Simulation summary

Within an optimally tuned hybrid with spin-orbit coupling, SrPbS$_{2}$ (R$\bar{3}$m) is found to have a calculated band gap of 2.3 eV. Within HSE06 hybrid DFT, CsGeBr2Cl (Cmc21) is found to have a calculated smallest direct gap of 3.90 eV. Within r2SCAN+rVV10, In$_{5}$Sb (Cmmm) is found to have a volume of 27 Å³ per atom. Within r2SCAN meta-GGA, InSn$_{2}$Cl$_{5}$ (I4/mcm) is found to have a smallest principal value of the conduction-band effective mass tensor of 0.43 m₀, an effective electron mass m$_{n}$* in the direction of largest mass of 45.54 m₀, a m*$_{DOS}$,e of 1.77 m₀, a CB to CB+1 separation ΔE at the CBM k-point of 0.53 eV, a minimum energy separation to the next conduction band for states near the CBM of 0.22 eV and a hole effective mass in the lightest direction of 1.72 m₀. TlCl (Pm$\bar{3}$m) was studied in r2SCAN+rVV10, where its net magnetization equals 0.0 μ_B/atom. Within r2SCAN+rVV10, YSI (Pmmn) is found to have a m$_{h}$* along the heaviest direction of 1.30 m₀, a splitting between the top two valence bands at the VBM of 0.20 eV, a minimum energy separation to the next conduction band for states near the CBM of 0.08 eV, a closest approach in energy of the top valence band to the next lower band around the VBM of 0.00 eV, a splitting between the spin-up and spin-down conduction band minima of 0.00 eV and an abs(E$_{v}$↑ − E$_{v}$↓) of 0.00 eV. Within r2SCAN+rVV10, ordered Cs$_{0.5}$Na$_{0.5}$SbS$_{2}$ (P2/c) is found to have a calculated smallest direct gap of 1.70 eV. ordered ZnGe$_{0.5}$Si$_{0.5}$As$_{2}$ (P222$_{1}$) was studied in r2SCAN+rVV10, where its m*$_{DOS}$,e equals 0.35 m₀, its smallest principal value of the conduction-band effective mass tensor equals 0.19 m₀, its effective electron mass m$_{n}$* in the direction of largest mass equals 0.21 m₀, its CB to CB+1 separation ΔE at the CBM k-point equals 0.03 eV, its hole DOS mass equals 0.41 m₀ and its hole effective mass in the lightest direction equals 0.28 m₀. KBaCo2O4 (I-4) was studied in r2SCAN+U, where its lowest Γ-point optical phonon frequency across both magnetic orders equals 91 cm⁻¹ and its Γ-point spin-phonon shift equals 77 cm⁻¹. KV$_{3}$O$_{6}$(SeO$_{3}$)(TeO$_{3}$) (P6$_{3}$) was studied in r2SCAN meta-GGA, where its calculated band gap equals 2.9 eV. AgTmTe2 (P3m1) was studied in r2SCAN+rVV10, where its volume equals 31 Å³ per atom. KInSe$_{2}$ (I$\bar{4}$2d) was studied in r2SCAN meta-GGA, where its formation energy per atom equals -1.1 eV per atom. CsYHgTe$_{3}$ (Cmcm) (gap: own, wavelength: 2000, thickness: 500) was studied in r2SCAN+rVV10, where its calculated absorption onset offset E$_{onset}$ − E$_{g}$ equals 0.19 eV, its calculated E$_{P}$ at the smallest direct gap equals 1.10 eV, its spread of the absorption onset energy E$_{onset}$ between polarisations equals 0.37 eV, its linear absorption coefficient at a wavelength of 2000 nm equals 0.00 per μm, its theoretical maximum solar cell efficiency for a film 500 nm thick equals 28.0 % and its real refractive index (2000 nm) equals 2.82. LaY$_{2}$Al$_{2}$ (Cmmm) was studied in r2SCAN meta-GGA, where its volume equals 28 Å³ per atom. ZrPdSn (F-43m) was studied in HSE06 hybrid DFT, where its calculated band gap equals 0.7 eV. Zn$_{2}$GaSbN$_{4}$ (I$\bar{4}$) was studied in HSE06 hybrid DFT, where its calculated smallest direct gap equals 1.79 eV. half-Heusler YPtSb was studied in r2SCAN meta-GGA, where its volume equals 24 Å³ per atom. When it is measured, the volume is 23.05 Å³/atom (diffraction). AgNbSe2 (P63/mmc) was studied in HSE06 with spin-orbit coupling, where its calculated band gap equals 0.3 eV. elpasolite Cs2LiLaCl6 (Fm-3m) was studied in r2SCAN+rVV10, where its mass per unit volume equals 3.47 g/cm^3, its energy relative to competing phases equals 14 meV/atom and its atomization energy per atom equals 4.06 eV per atom. Measurements on Cs2LiLaCl6 (elpasolite, Fm-3m) find a density of 3.3 g/cm³ (single crystal, Ce-doped). Within HSE06 with spin-orbit coupling, K$_{2}$PtAs$_{2}$ (Cmcm) is found to have a calculated band gap of 1.0 eV. 2H-Ge$_{0.5}$Si$_{0.5}$ was studied in HSE06+D3, where its clamped-ion dielectric permittivity ε(∞) equals 11.84, its lowest zone-centre optical mode frequency equals 73 cm⁻¹ and its highest phonon frequency at Γ with the non-analytical term correction equals 432 cm⁻¹. Within a learned potential, harmonic, on a structure that the potential relaxed and DFT didn't, KCu3Te3 (Pm-3n) (element: K) is found to have a frequency of the softest zone-centre optic mode with a machine-learning interatomic potential (negative when imaginary) of 34 cm⁻¹, a highest Γ-point phonon frequency without LO-TO splitting (machine-learning potential) of 229 cm⁻¹, a minimum phonon frequency over cell-doubling q-points with a machine-learned interatomic potential (negative values denote imaginary frequencies) of 20 cm⁻¹, a frequency of the most unstable phonon mode with a machine-learned interatomic potential (negative, or 0 if all modes are stable) of 0 cm⁻¹, a highest phonon wavenumber calculated with a machine-learning force field of 229 cm⁻¹ and an average vibrational frequency calculated with a machine-learned force field of 111 cm⁻¹. Within rev-vdW-DF2, HgO (C2/c) is found to have a volume of 17 Å³ per atom. When HgO (Imm2) is measured, the volume is 16.13 Å³/atom (diffraction). Within anisotropic Eliashberg theory in PBEsol, CaLa$_{3}$P$_{2}$Se$_{2}$ (R$\bar{3}$m) is found to have a critical temperature within the anisotropic Migdal–Eliashberg formalism of 0.0 K. Within r2SCAN meta-GGA, ThCoIr$_{2}$Si$_{2}$ (Cmmm) is found to have a net magnetization of 0.0 μ_B/atom. Within HSE06 hybrid DFT, PbFCl-type CaHCl (P4/nmm) is found to have a formation energy per atom of -1.6 eV per atom. In experiments on it, the formation enthalpy is -504.2 kJ/mol (at 298 K). RbMgScF$_{6}$ (F$\bar{4}$3m) was studied in r2SCAN meta-GGA, where its mass per unit volume equals 3.38 g/cm^3, its energy relative to competing phases equals 27 meV/atom and its atomization energy per atom equals 5.16 eV per atom. LuZr$_{3}$S$_{6}$ (C2/m) was studied in r2SCAN meta-GGA, where its formation energy per atom equals -1.9 eV per atom. La$_{2}$SF$_{4}$ (R$\bar{3}$m) was studied in r2SCAN meta-GGA, where its net magnetization equals 0.0 μ_B/atom. Sb$_{2}$PoSe$_{2}$ (R$\bar{3}$m) was studied in rev-vdW-DF2, where its formation energy per atom equals -0.1 eV per atom. Within r2SCAN meta-GGA, Na$_{3}$Ir$_{4}$Ge$_{4}$ (I$\bar{4}$3m) is found to have a calculated band gap of 0.0 eV. Within r2SCAN meta-GGA, Co2NiBe2B (Cmcm) is found to have a mass per unit volume of 6.61 g/cm^3, an atomization energy per atom of 4.89 eV per atom and a density of states at the Fermi energy of 0.39 per eV per atom.